Computed values

Compound; Symmetry; Functional; Result; experiment
rhombohedral TlSbCl6; R-3; r²SCAN+rVV10; "maximum zone-center phonon frequency without the nonanalytic correction 327 cm-1; position of the strongest Raman peak between 120 and 400 cm⁻¹ 324 cm-1; Raman efficiency of the most intense line between 120 and 400 cm⁻¹ 1685.1 10⁻⁹ per cm and steradian; total Raman scattering efficiency in the 120–400 cm⁻¹ range (excluding LO modes) 2507.9 10⁻⁹ per cm and steradian; peak area of the strongest Raman mode in the 120–400 cm⁻¹ region normalized to the area of the entire spectrum 64 %"; -
cubic OsV2Li; F-43m; DFT (r2SCAN); "maximum zone-center phonon frequency without the nonanalytic correction 508 cm-1; lowest optic-mode frequency ω_opt,min 154 cm-1; root mean square phonon frequency ω_rms 292 cm-1"; -
cubic WNa2O4; -; DFT (r2SCAN); "maximum zone-center phonon frequency without the nonanalytic correction 942 cm-1; position of the strongest Raman peak between 700 and 1400 cm⁻¹ 942 cm-1; Raman efficiency of the most intense line between 700 and 1400 cm⁻¹ 91.8 10⁻⁹ per cm and steradian; total Raman scattering efficiency in the 700–1400 cm⁻¹ range (excluding LO modes) 110.1 10⁻⁹ per cm and steradian; peak area of the strongest Raman mode in the 700–1400 cm⁻¹ region normalized to the area of the entire spectrum 47 %"; highest zone-centre phonon = 925 cm⁻¹ (cubic spinel, powder, 300 K, Raman spectroscopy)
SnSbTe; P-3m1; DFT (r2SCAN); maximum zone-center phonon frequency without the nonanalytic correction 167 cm-1; -
ramsdellite TiO2; -; r²SCAN+rVV10; "maximum zone-center phonon frequency without the nonanalytic correction 875 cm-1; position of the strongest Raman peak between 120 and 400 cm⁻¹ 261 cm-1; Raman efficiency of the most intense line between 120 and 400 cm⁻¹ 1444.0 10⁻⁹ per cm and steradian; total Raman scattering efficiency in the 120–400 cm⁻¹ range (excluding LO modes) 4205.0 10⁻⁹ per cm and steradian; peak area of the strongest Raman mode in the 120–400 cm⁻¹ region normalized to the area of the entire spectrum 25 %"; TiO2 (rutile, P42/mnm): highest zone-centre phonon = 826 cm⁻¹ (single crystal, B2g mode)
rhombohedral InScCu2O4; R-3m; DFT (r2SCAN); "maximum zone-center phonon frequency without the nonanalytic correction 737 cm-1; wavenumber of the most intense Raman band 399 cm-1; differential Raman cross-section per unit volume of the most intense peak above 50 cm⁻¹ 85.8 10⁻⁹ per cm and steradian; differential Raman cross-section per unit volume summed over all non-LO lines above 50 cm⁻¹ 285.8 10⁻⁹ per cm and steradian; contribution of the strongest Raman mode to the total peak area above 50 cm⁻¹ (without longitudinal optical modes) 30 %"; -
monoclinic ThC4; C2/m; DFT (r2SCAN); "maximum zone-center phonon frequency without the nonanalytic correction 1311 cm-1; lowest optic-mode frequency ω_opt,min 84 cm-1; root mean square phonon frequency ω_rms 652 cm-1"; -
ThScIn6; Fm-3m; r²SCAN+rVV10; "maximum zone-center phonon frequency without the nonanalytic correction 165 cm-1; lowest optic-mode frequency ω_opt,min 50 cm-1; in-phase vibration frequency of Sc and its periodic replicas 147 cm-1"; -
AuCu3-type YSn3; Pm-3m; DFT (r2SCAN); "maximum zone-center phonon frequency without the nonanalytic correction 147 cm-1; lowest optic-mode frequency ω_opt,min 66 cm-1; in-phase vibration frequency of Y and its periodic replicas 114 cm-1"; -
tetragonal Pd2LuSi2; I4/mmm; DFT (r2SCAN); "maximum zone-center phonon frequency without the nonanalytic correction 485 cm-1; lowest optic-mode frequency ω_opt,min 93 cm-1; in-phase vibration frequency of Lu and its periodic replicas 87 cm-1"; -
KZn(SO4)Br; P4/n; DFT (r2SCAN); "maximum zone-center phonon frequency without the nonanalytic correction 1171 cm-1; frequency of the most intense IR-active mode 1095 cm-1; IR intensity ratio I_max/ΣI 55 %; maximum IR mode intensity 2291 km/mol per formula unit; total integrated infrared absorption intensity per unit volume 30.36 km/mol per Å³"; -
Ba(N3)Cl; I-4m2; DFT (r2SCAN); "maximum zone-center phonon frequency without the nonanalytic correction 2160 cm-1; position of the strongest Raman peak between 120 and 400 cm⁻¹ 260 cm-1; Raman efficiency of the most intense line between 120 and 400 cm⁻¹ 219.1 10⁻⁹ per cm and steradian; total Raman scattering efficiency in the 120–400 cm⁻¹ range (excluding LO modes) 239.9 10⁻⁹ per cm and steradian; peak area of the strongest Raman mode in the 120–400 cm⁻¹ region normalized to the area of the entire spectrum 37 %"; -
CaCu4As2; R-3m; DFT (r2SCAN); "maximum zone-center phonon frequency without the nonanalytic correction 210 cm-1; lowest optic-mode frequency ω_opt,min 69 cm-1; in-phase vibration frequency of Ca and its periodic replicas 165 cm-1"; -
Rb3Ga4AsBr12; I23; r²SCAN+rVV10; "maximum zone-center phonon frequency without the nonanalytic correction 272 cm-1; position of the strongest Raman peak between 120 and 400 cm⁻¹ 155 cm-1; Raman efficiency of the most intense line between 120 and 400 cm⁻¹ 450.1 10⁻⁹ per cm and steradian; total Raman scattering efficiency in the 120–400 cm⁻¹ range (excluding LO modes) 565.7 10⁻⁹ per cm and steradian; peak area of the strongest Raman mode in the 120–400 cm⁻¹ region normalized to the area of the entire spectrum 37 %"; -
hexagonal Ti3CdN2; P63/mmc; DFT (r2SCAN); "maximum zone-center phonon frequency without the nonanalytic correction 586 cm-1; lowest optic-mode frequency ω_opt,min 59 cm-1; root mean square phonon frequency ω_rms 357 cm-1"; -
K3PtH6; Fm-3m; DFT (r2SCAN); "maximum zone-center phonon frequency without the nonanalytic correction 1870 cm-1; lowest optic-mode frequency ω_opt,min 92 cm-1; in-phase vibration frequency of H and its periodic replicas 1068 cm-1"; -
trigonal Li7Si2; P-3m1; DFT (r2SCAN); "maximum zone-center phonon frequency without the nonanalytic correction 419 cm-1; lowest optic-mode frequency ω_opt,min 110 cm-1; root mean square phonon frequency ω_rms 305 cm-1"; -
orthorhombic ReScB4; Cmmm; DFT (r2SCAN); "maximum zone-center phonon frequency without the nonanalytic correction 989 cm-1; lowest optic-mode frequency ω_opt,min 153 cm-1; root mean square phonon frequency ω_rms 550 cm-1"; -
β-PtO2; -; r²SCAN+rVV10; "maximum zone-center phonon frequency without the nonanalytic correction 721 cm-1; wavenumber of the most intense Raman band 262 cm-1; differential Raman cross-section per unit volume of the most intense peak above 50 cm⁻¹ 10019.2 10⁻⁹ per cm and steradian; differential Raman cross-section per unit volume summed over all non-LO lines above 50 cm⁻¹ 15864.0 10⁻⁹ per cm and steradian; contribution of the strongest Raman mode to the total peak area above 50 cm⁻¹ (without longitudinal optical modes) 63 %"; PtO2 (α, P-3m1): highest zone-centre phonon = 560 cm⁻¹ (Eg, highest of Raman-active modes only, Raman scattering)
LiHg2AlCl6; P1; r²SCAN+rVV10; "maximum zone-center phonon frequency without the nonanalytic correction 516 cm-1; position of the strongest Raman peak between 120 and 400 cm⁻¹ 156 cm-1; Raman efficiency of the most intense line between 120 and 400 cm⁻¹ 336.7 10⁻⁹ per cm and steradian; total Raman scattering efficiency in the 120–400 cm⁻¹ range (excluding LO modes) 1159.1 10⁻⁹ per cm and steradian; peak area of the strongest Raman mode in the 120–400 cm⁻¹ region normalized to the area of the entire spectrum 21 %"; -
Sr2GaNbO6; R-3; DFT (r2SCAN); "maximum zone-center phonon frequency without the nonanalytic correction 835 cm-1; frequency of the most intense IR-active mode 239 cm-1; IR intensity ratio I_max/ΣI 27 %; maximum IR mode intensity 3097 km/mol per formula unit; total integrated infrared absorption intensity per unit volume 94.10 km/mol per Å³"; -
tetragonal Ga2MgS4; I-4; r²SCAN+rVV10; "maximum zone-center phonon frequency without the nonanalytic correction 376 cm-1; wavenumber of the most intense Raman band 218 cm-1; differential Raman cross-section per unit volume of the most intense peak above 50 cm⁻¹ 871.1 10⁻⁹ per cm and steradian; differential Raman cross-section per unit volume summed over all non-LO lines above 50 cm⁻¹ 1473.6 10⁻⁹ per cm and steradian; contribution of the strongest Raman mode to the total peak area above 50 cm⁻¹ (without longitudinal optical modes) 59 %"; -
orthorhombic IOF3; P212121; r²SCAN+rVV10; "maximum zone-center phonon frequency without the nonanalytic correction 824 cm-1; position of the strongest Raman peak between 120 and 400 cm⁻¹ 285 cm-1; Raman efficiency of the most intense line between 120 and 400 cm⁻¹ 45.5 10⁻⁹ per cm and steradian; total Raman scattering efficiency in the 120–400 cm⁻¹ range (excluding LO modes) 197.6 10⁻⁹ per cm and steradian; peak area of the strongest Raman mode in the 120–400 cm⁻¹ region normalized to the area of the entire spectrum 3 %"; -
trigonal MgBrCl; P3m1; r²SCAN+rVV10; "maximum zone-center phonon frequency without the nonanalytic correction 325 cm-1; position of the strongest Raman peak between 120 and 400 cm⁻¹ 198 cm-1; Raman efficiency of the most intense line between 120 and 400 cm⁻¹ 142.7 10⁻⁹ per cm and steradian; total Raman scattering efficiency in the 120–400 cm⁻¹ range (excluding LO modes) 152.6 10⁻⁹ per cm and steradian; peak area of the strongest Raman mode in the 120–400 cm⁻¹ region normalized to the area of the entire spectrum 94 %"; -
cubic PdAcH3; Pm-3m; DFT (r2SCAN); "maximum zone-center phonon frequency without the nonanalytic correction 827 cm-1; lowest optic-mode frequency ω_opt,min -27 cm-1"; -
ThTiO4; I41/a; DFT (r2SCAN); "maximum zone-center phonon frequency without the nonanalytic correction 755 cm-1; position of the strongest Raman peak between 120 and 400 cm⁻¹ 314 cm-1; Raman efficiency of the most intense line between 120 and 400 cm⁻¹ 269.6 10⁻⁹ per cm and steradian; total Raman scattering efficiency in the 120–400 cm⁻¹ range (excluding LO modes) 847.4 10⁻⁹ per cm and steradian; peak area of the strongest Raman mode in the 120–400 cm⁻¹ region normalized to the area of the entire spectrum 21 %"; -
KNiIO6; P312; r²SCAN+U; "maximum zone-center phonon frequency without the nonanalytic correction 710 cm-1; wavenumber of the most intense Raman band 603 cm-1; differential Raman cross-section per unit volume of the most intense peak above 50 cm⁻¹ 1703.9 10⁻⁹ per cm and steradian; differential Raman cross-section per unit volume summed over all non-LO lines above 50 cm⁻¹ 4151.4 10⁻⁹ per cm and steradian; contribution of the strongest Raman mode to the total peak area above 50 cm⁻¹ (without longitudinal optical modes) 41 %"; -
trigonal ScLiCs2Cl6; P-3m1; r²SCAN+rVV10; "maximum zone-center phonon frequency without the nonanalytic correction 414 cm-1; position of the strongest Raman peak between 120 and 400 cm⁻¹ 285 cm-1; Raman efficiency of the most intense line between 120 and 400 cm⁻¹ 86.1 10⁻⁹ per cm and steradian; total Raman scattering efficiency in the 120–400 cm⁻¹ range (excluding LO modes) 200.4 10⁻⁹ per cm and steradian; peak area of the strongest Raman mode in the 120–400 cm⁻¹ region normalized to the area of the entire spectrum 38 %"; -
rhombohedral LuKS2; R-3m; DFT (r2SCAN); "maximum zone-center phonon frequency without the nonanalytic correction 286 cm-1; wavenumber of the most intense Raman band 220 cm-1; differential Raman cross-section per unit volume of the most intense peak above 50 cm⁻¹ 146.9 10⁻⁹ per cm and steradian; differential Raman cross-section per unit volume summed over all non-LO lines above 50 cm⁻¹ 170.9 10⁻⁹ per cm and steradian; contribution of the strongest Raman mode to the total peak area above 50 cm⁻¹ (without longitudinal optical modes) 86 %"; highest zone-centre phonon = 287 cm⁻¹ (single crystal, 300 K, Raman)
tetragonal NbLaO4; I41/amd; DFT (r2SCAN); "maximum zone-center phonon frequency without the nonanalytic correction 876 cm-1; position of the strongest Raman peak between 120 and 400 cm⁻¹ 315 cm-1; Raman efficiency of the most intense line between 120 and 400 cm⁻¹ 247.7 10⁻⁹ per cm and steradian; total Raman scattering efficiency in the 120–400 cm⁻¹ range (excluding LO modes) 469.4 10⁻⁹ per cm and steradian; peak area of the strongest Raman mode in the 120–400 cm⁻¹ region normalized to the area of the entire spectrum 30 %"; NbLaO4 (C2/c): highest zone-centre phonon = 803 cm⁻¹ (at room temperature, by Raman spectroscopy, on a polycrystal)
Sc2Ir5GaSi2; P4/mbm; DFT (r2SCAN); "maximum zone-center phonon frequency without the nonanalytic correction 474 cm-1; lowest optic-mode frequency ω_opt,min 79 cm-1; in-phase vibration frequency of Sc and its periodic replicas 212 cm-1"; -
monoclinic Hg2LuNaO4; C2/m; DFT (r2SCAN); "maximum zone-center phonon frequency without the nonanalytic correction 697 cm-1; wavenumber of the most intense Raman band 697 cm-1; differential Raman cross-section per unit volume of the most intense peak above 50 cm⁻¹ 1362.6 10⁻⁹ per cm and steradian; differential Raman cross-section per unit volume summed over all non-LO lines above 50 cm⁻¹ 2035.1 10⁻⁹ per cm and steradian; contribution of the strongest Raman mode to the total peak area above 50 cm⁻¹ (without longitudinal optical modes) 67 %"; -